Simulation summary

Task: estimate the DFT-r2SCAN result for BeW2S7 in No. 5.
Answer: electronic permittivity by r2SCAN 4.89

Task: estimate the DFT-r2SCAN result for LiMgPd in No. 55 (spin polarisation off).
Answer: formation energy -0.48 eV per atom

Q: What does DFT-r2SCAN give for ThCr2Si2-type BaPd2As2 in I4/mmm?
A: The density is 7.81 g/cm³, the energy above competing phases is 26 meV/atom, the cohesive energy is 4.02 eV/atom and the states at Fermi level is 0.43 per eV per atom.

Task: estimate the optB86b-vdW result for LiTlP2S6 in No. 149.
Answer: formation energy -0.45 eV per atom

Task: estimate the DFT-HSE06 result for 3-fold coordinated V_O with a neighboring La atom in HfO2 for Δμ(O) = −4.4 eV (remark: Fermi level 2 eV below the conduction edge).
Answer: formation energy 2.80 eV

Q: What does r2SCAN+rVV10 give for the (001) face of CaZnSe2 in No. 115?
A: The surface energy is 0.27 J/m².

Task: estimate the VASP (PBEsol, Makov-Payne) result for F on a 3-fold site in a 3.2 nm HfO2 film over a 1.22 nm SiO2 interfacial layer with a +0.2 V dipole layer.
Answer: binding energy 0.000 eV, log10 of the threshold drift in mV -0.994, log10 of the gate leakage in A/cm² -3.77 and log10 of the telegraph noise in µV 2.28

Q: What does DFT-r2SCAN give for La2Ir3Ga in R-3m?
A: The volume is 19.1 Å³ per atom.

Task: estimate the VASP (PBEsol with hybrid band edges) result for P-doped (10^17.95 cm⁻³) MoS2 alloyed with 15% WS2 and grown at 650 °C with an anion share of 0.67 (remark: in holes, at the solubility limit).
Answer: log10 of the doping limit per cm³ 15.81

Task: estimate the DFT-r2SCAN result for V3B5As in No. 164 (remark: the magnetic order is undecided).
Answer: net magnetic moment 0.04 μB per atom

Task: estimate the r2SCAN+D4 result for cadmium(II) chloride in No. 141.
Answer: density-of-states mass of the electrons 0.42 mₑ, electrons' least distance to the next band, among the states near their edge 0.73 eV, electron mass in the lightest direction 0.37 mₑ, electron mass in the heaviest direction 0.55 mₑ, electrons' distance to the next band at their edge 0.81 eV and density-of-states mass of the holes 16.45 mₑ

Q: What does DFT-PBEsol give for CoPt4CuAl2 in No. 38?
A: The volume is 13.5 Å³ per atom.

Task: estimate the G₀W₀@r2SCAN result for PbF4 in I41/amd.
Answer: calculated band gap by G0W0 3.91 eV

Q: What does DFT-PBE give for B2 CoBe?
A: The formation energy is -0.30 eV per atom.

Task: estimate the DFT-r2SCAN result for PbCdF4 in No. 141.
Answer: density 7.29 g/cm³, energy above competing phases 19 meV/atom and cohesive energy 3.74 eV/atom

Task: estimate the golden rule with model ε(q) on k·p from HSE with spin-orbit coupling, exact exchange interpolated by composition result for In4AsP2Sb (ε = −1.3%).
Answer: log10 of the direct electron Auger coefficient Cn -28.04 cm⁶/s and log10 of the direct hole Auger coefficient Cp -28.08 cm⁶/s

Q: What does r2SCAN+rVV10 give for BaMg2Pt in No. 63?
A: The formation energy is -0.59 eV per atom.

Q: What does DFT-r2SCAN give for covellite cupric sulfide?
A: The net magnetic moment is 0.00 μB per atom.

Task: estimate the DFT-PBE result for BaLaIr4 in No. 216.
Answer: volume 19.9 Å³ per atom

Task: estimate the r2SCAN+rVV10 result for LaB4N5 in P21.
Answer: density 3.84 g/cm³, energy above competing phases 56 meV/atom and cohesive energy 6.78 eV/atom

Q: What does DFT-r2SCAN give for alpha-lithium gallium oxide in No. 166?
A: The volume is 8.8 Å³ per atom.
Measurements on LiGaO2 (Pna21) find a volume of 10.75 Å³/atom (diffraction).

Q: What does DFT-PBE give for ThIr3 in Pm-3m?
A: The formation energy is -0.57 eV per atom.

Q: What does r2SCAN+rVV10 give for PbSnF8 in P4/mmm?
A: The density is 5.92 g/cm³, the energy above competing phases is 33 meV/atom and the cohesive energy is 3.72 eV/atom.

Task: estimate the DFT-r2SCAN result for the (0001) face of Ni3GaBi2 in No. 166 (spin polarisation off).
Answer: surface energy 0.69 J/m²